According to HSE06, Hf2ZrVN4 in P3m1, no. 156 (on the lattice of Hf2ZrTaN4) has a calculated band gap of 0.00 eV. According to vdW-DF-cx, CsPbCO3F in P-6m2, no. 187 has a calculated band gap of 3.52 eV. Experiment gives CsPbCO3F (P-6m2) a band gap of 4.1 eV (experimental value quoted from Tran et al. 2014). At the PBEsol level, Ba2ZrTiO6 in Fm-3m, no. 225 (-1.5% uniaxial strain along [111]) shows a calculated band gap of 2.32 eV. Measurements on unstrained Ba2ZrTiO6 (alloy, Pm-3m) find a band gap of 3.3 eV (diffuse reflectance). According to PBEsol, ScAlN2 in Pmmm has a calculated band gap of 0.58 eV. According to DD-r2SCANH, MgAl2Te4 in P-42m, no. 111 (on the lattice of MgGa2Te4) has a calculated band gap of 2.77 eV. At the PBEsol0 level, Rb2PoI6 in I4/m, no. 87 shows a calculated band gap of 3.03 eV. According to HSE06, KNaTl2I4 in P2/m, no. 10 (-1.5% uniaxial strain along [100]) has a calculated band gap of 3.58 eV. At the PBEsol+U level, ZnAgVO4 in I-4 shows a calculated band gap of 1.98 eV. According to CAM-B3LYP, luzonite-type In0.25Ga0.75N (+1% uniaxial strain along [110]) has a calculated band gap of 4.98 eV. In experiments on In0.25Ga0.75N (alloy, wurtzite, P63mc), the band gap is 2.71 eV (film, spectroscopic ellipsometry). According to HSE06, LaSc2In3 in P4/mmm, no. 123 has a calculated band gap of 0.00 eV. At the HSE12s+SOC level, Cu4Ge2SeSTe4 in Cm shows a calculated band gap of 0.00 eV. At the AM05 level, Mg2SiGeP4 in I-4 shows a calculated band gap of 1.38 eV. At the B3PW91 level, wurtzite indium antimonide (remark: doubtful: the run may have ended in a false, metastable or unconverged electronic or spin state) shows a calculated band gap of 0.00 eV. When InSb (cubic, F-43m) is measured, the band gap is 0.18 eV (300 K). According to AM05, Cd3Zn3S2Te4 in Cm, no. 8 (+0.5% biaxial strain in the (001) plane) has a calculated band gap of 0.17 eV. According to v2-sregTM, HgCP2 in P21/c, no. 14 has a calculated band gap of 0.74 eV. At the LDA level, Bi2O2Te (bismuth oxytelluride) in I4/mmm, no. 139 (+1.6% biaxial strain in the (001) plane, other dimensions held) shows a calculated band gap of 0.00 eV. According to HSE06, GeSi4C5 in Imm2 has a calculated band gap of 2.18 eV. At the evGW0@r2SCAN level, AlNbO4 (aluminum niobate) in P2/c, no. 13 shows a calculated band gap of 5.26 eV. According to LC-ωPBE, Na2SrCdCl6 in Fm-3m, no. 225 has a calculated band gap of 10.15 eV. At the HSE06+D3 level, Li2ZrCl6 (lithium zirconium chloride) in R-3, no. 148 shows a calculated band gap of 5.01 eV. According to AM05, Zr4N2TeSe in P-6m2 has a calculated band gap of 0.00 eV. At the LDA level, TiOs2Ge in Fm-3m shows a calculated band gap of 0.00 eV. At the rMGGAC level, AuPO4 (gold(III) phosphate) in C2/c, no. 15 shows a calculated band gap of 2.50 eV. At the HSE06 level, Ca4TeO3 in Pm-3m, no. 221 shows a calculated band gap of 3.53 eV.